Computed values

compound  space group  method  remark  formation enthalpy [eV atom⁻¹]  observed
Ag2 K1 Rb1 Te2  P3̄m1  PBEsol  -  -0.60  -
Ge2 Pt1 S1 Se2  P3m1  r2SCAN  doubtful: it includes the strain energy of another functional's geometry  -0.08  -
Ba2 Ir1 O6  Fm3̄m  HSE06  -  -1.40  -
Au3 Hf8 Ni1  P4/mmm  PBEsol  -  -0.43  -
α-V₂O₅  -  rVV10  -  -2.44  formation enthalpy = -1551 kJ/mol (powder, 298 K, standard enthalpy quoted from the CRC Handbook)
Bi1 O6 Ru2 Sc1  C2/m  rSCAN  doubtful: it includes the strain energy of another functional's geometry  -1.39  -
C3 Hf1 Ta2 V1  R3m  MS0  doubtful: it includes the strain energy of another functional's geometry  -0.51  -
Rh3 V1  Pm3̄m  HSE06  -  -0.50  -
Al3 B1 N3 Sb1  Amm2  LDA  doubtful: it includes the strain energy of another functional's geometry  -0.73  -
C3 Nb1 Si2  P3m1  MS2  doubtful: it includes the strain energy of another functional's geometry  -0.04  -
C7 Si2 Ta5  R3m  rev-vdW-DF2  -  0.66  -
CaRhAs  P42/mmc  SevenNet-l3i5 (machine-learned potential)  -  -0.32  -